When Na2CdSiSeS3 (Cmm2) is calculated with PET-OMat-S (machine-learned potential), the V/N is 22.4 Å³/atom.
When triclinic AgCuIn₂S₄ (P1, #1) is calculated with r2SCAN, the V/N is 22.8 Å³/atom.
When GeSb4Se7 (P-3m1) (at 4 GPa) is calculated with rev-vdW-DF2, the V/N is 24.4 Å³/atom.
We ran PET-OMat-S (machine-learned potential) on orthorhombic Zr₄In₂AlGa (Cmmm, #65) (-1% isotropic strain within the (001) plane) and found that its V/N is 20.5 Å³/atom.
We ran PBEsol on monoclinic BeHgZn₃Se₅ (C2, #5) (Imm2 ordering, 40% unlike pairs) (remark: doubtful: it relaxed to a cell whose proportions differ from the given one's by over 8%) and found that its V/N is 22.4 Å³/atom.
We ran SevenNet-l3i5 (machine-learned potential) on rhombohedral KScBi₂O₆ (R3, #146) (R3 ordering, 38% unlike pairs) and found that its V/N is 15.1 Å³/atom.
We ran MACE-MPA-0 (machine-learned potential) on trigonal Mn₂Co₃Ge (P3̄m1, #164) and found that its V/N is 11.8 Å³/atom.
We ran r2SCAN on tetragonal Co₂B (I4/mcm, #140) (-1.2% isotropic strain within the (001) plane) (remark: doubtful) and found that its V/N is 8.5 Å³/atom. Measurements on unstrained Co2B (I4/mcm) find a volume of 8.85 Å³/atom (diffraction).